Calculated properties

Calculations on L12 PtAu3 (Pm-3m) with HSE06 yield a volume per atom of 16.9 Å³/atom.
Calculations on Zn2OS (I-42d) with MACE-MPA-0+D3(BJ) (machine-learned potential) yield a volume per atom of 15.3 Å³/atom.
With HSE06, we obtain for ordered Mg0.4Cd0.6S0.8Se0.2 (R3m) a volume per atom of 25.0 Å³/atom.
Calculations on Sc2Bi3Sb3S12 (R3) with LDA yield a volume per atom of 24.8 Å³/atom.
With HSE06, we obtain for FeNi4 (Immm) (+3% biaxial strain in the (100) plane) a volume per atom of 11.8 Å³/atom.
Calculations on LiTlCl2 (Cmcm) ((010) plane strained biaxially by -1.5%) with PBEsol yield a volume per atom of 24.4 Å³/atom.
With PET-OMat-S (machine-learned potential), we obtain for Rh4NiIrAl6 (I4/mmm) a volume per atom of 13.4 Å³/atom.
Calculations on VRh2Cu (Ama2) with r2SCAN+D3(BJ)-ATM+SOC yield a volume per atom of 12.9 Å³/atom.
Calculations on ZnZrO3 (R3c) with PBEsol yield a volume per atom of 11.6 Å³/atom.
Calculations on Cd2SiS4 (I-42m) (+1% [100] uniaxial strain) with PBEsol yield a volume per atom of 24.0 Å³/atom.
Calculations on Ti4C3O (Cmmm) with HSE06 yield a volume per atom of 9.9 Å³/atom.
Calculations on Ta3Sn (Cmmm) with LDA yield a volume per atom of 17.8 Å³/atom. When Ta3Sn (Pm-3n) is measured, the volume is 18.36 Å³/atom (diffraction).
Calculations on Ti4GaSn (P-6m2) with PET-MAD-S 1.6 (machine-learned potential) yield a volume per atom of 17.1 Å³/atom.
Calculations on AlVO4 (P2/c) with SevenNet-l3i5 (machine-learned potential) yield a volume per atom of 9.5 Å³/atom.
Calculations on As2S3 (Pnma) with vdW-DF2 yield a volume per atom of 25.3 Å³/atom. As measured, As2S3 (P21/c) has a volume of 23.14 Å³/atom (diffraction).
Calculations on orthorhombic Bi2SiO5 (Cmc21) (-1% [100] uniaxial strain) with optB88-vdW yield a volume per atom of 14.4 Å³/atom.
Calculations on CuSn2 (I4/mcm) with HSE06 yield a volume per atom of 21.1 Å³/atom.
Calculations on Ca4Mg (I4/m) with HSE06 yield a volume per atom of 39.4 Å³/atom.
With r2SCAN, we obtain for CaMgAgAlS4 (I-4) a volume per atom of 23.8 Å³/atom.
With SCAN+rVV10, we obtain for ordered Hg0.5Zn0.5Se (R3m) a volume per atom of 25.4 Å³/atom.
With SG4, we obtain for ZrTaIr2 (Pm) a volume per atom of 17.0 Å³/atom.
With PBEsol+D3(BJ), we obtain for Zn8SeTe7 (P-4m2) a volume per atom of 26.2 Å³/atom.
Calculations on WC-type MoP ((11-20) plane strained biaxially by +1%) with BLYP yield a volume per atom of 15.5 Å³/atom. In experiments on unstrained MoP (P-6m2), the volume is 14.35 Å³/atom (diffraction).
With HSE06, we obtain for Y6InBiO2 (Fm-3m) (+0.5% [110] uniaxial strain) a volume per atom of 21.8 Å³/atom.